Calculated properties

[HSE06@PBE] In2AlN3 (P3m1, trigonal), under biaxial strain of +1% in the (0001) plane: calculated smallest direct gap = 1.235 eV
[DFT (PBE)] LiPC2O6 (R32, rhombohedral): calculated smallest direct gap = 2.759 eV
[DFT (PBEsol)] ordered NaCl0.5Br0.5 (Amm2, orthorhombic): calculated smallest direct gap = 3.600 eV
[HSE06 hybrid DFT] ordered Ge0.375Si0.625 (Pmm2, orthorhombic), (001) plane strained biaxially by +4.5%, remaining dimensions unchanged (remark: doubtful: the step to a band edge, which was taken from another method's bands, may not hold here): calculated smallest direct gap = 0.932 eV
[r2SCAN meta-GGA] KSnP (P63mc, hexagonal): calculated smallest direct gap = 1.227 eV
[B3LYP] SnGeTe2 (R-3m), +4.5% shear strain between [1-100] and [0001]: calculated smallest direct gap = 0.731 eV
[GW (G₀W₀@PBE)] BaCd2P2 (P-3m1, trigonal), under biaxial strain of +1.6% in the (0001) plane: calculated smallest direct gap = 1.018 eV; vs experiment: unstrained BaCd2P2 (P-3m1): band gap = 1.46 eV (powder, photoluminescence)
[DFT (PBEsol)] PbSrTi2O6 (Fm-3m, cubic): calculated smallest direct gap = 1.946 eV
[DFT (PBE)] matlockite (PbFCl) (P4/nmm), at 6 GPa: calculated smallest direct gap = 3.572 eV; vs experiment: PbFCl (P4/nmm) at ambient pressure: optical gap = 4.59 eV (single crystal, transmission edge)
[HSE06@PBE] ordered Mg0.5Zn0.5O (P3m1, trigonal): calculated smallest direct gap = 3.703 eV; vs experiment: Mg0.5Zn0.5O (alloy, P63mc): band gap = 4.5 eV (film)
[mBJ] HfGeTi2O8 (P422): calculated smallest direct gap = 1.862 eV
[HSE06@PBE] ordered Ge0.25Si0.75 (P2/m, monoclinic), [100] axis strained uniaxially by -0.5%: calculated smallest direct gap = 0.937 eV
[HSE06@PBE] ordered In0.5Ga0.5Te, nanosheet: calculated smallest direct gap = 1.914 eV
[HSE06 hybrid DFT] ordered Hf0.75Ti0.25S2 (P2/m, monoclinic): calculated smallest direct gap = 1.128 eV
[DFT-LDA] ordered Ti0.5Hf0.5O2 (Cmmm, orthorhombic), under biaxial strain of +0.8% in the (001) plane: calculated smallest direct gap = 2.196 eV
[PBE0+D4] AlN (F-43m), -1% uniaxial strain along [001]: calculated smallest direct gap = 6.058 eV; vs experiment: AlN (F-43m): smallest direct gap = 5.93 eV (film, spectroscopic ellipsometry)
[DFT (PBE)] hexagonal RbMgF3 (P63/mmc), +2.4% biaxial strain in the (0001) plane, other dimensions held: calculated smallest direct gap = 6.671 eV
[DFT (PBE)] ordered Ge0.75Si0.25O2 (P2/m, monoclinic), [001] axis strained uniaxially by +1.6%: calculated smallest direct gap = 1.833 eV
[mBJ] AgAsS2 (R-3, rhombohedral): calculated smallest direct gap = 1.728 eV; vs experiment: AgAsS2 (phase not stated): smallest direct gap = 2.14 eV (293 K, photoconductivity spectral maximum)
[HSE06@PBE] Cd5HgS2Se4 (P3m1, trigonal), under biaxial strain of +1.6% in the (0001) plane: calculated smallest direct gap = 1.040 eV
[DFT (PBE)] ordered Ta0.5Nb0.5VO5 (Pm, monoclinic), [010] axis strained uniaxially by -1%: calculated smallest direct gap = 1.821 eV
[rSCAN] CuInSSe (I212121, orthorhombic) (remark: doubtful: the gap is so narrow that the bands may be crossed or inverted): calculated smallest direct gap = 0.055 eV; vs experiment: CuInSSe (alloy, I-42d): band gap = 1.2 eV
[DFT (PBE)] ordered CdSe0.5Te0.5 (P3m1, trigonal), under biaxial strain of -0.5% in the (11-20) plane: calculated smallest direct gap = 0.342 eV
[B3LYP] Ge4SSe3 (Pm), on the lattice of Sn4SSe3: calculated smallest direct gap = 2.044 eV